Benchmark for Nd2B6O10(OH)4·H2O (C2/c)

### Volume
| source | value | notes |
|---|---|---|
| r2SCAN+rVV10 | 9.33 Å³/atom | calculated |
| lab | 9.48 Å³/atom | 293 K, diffraction |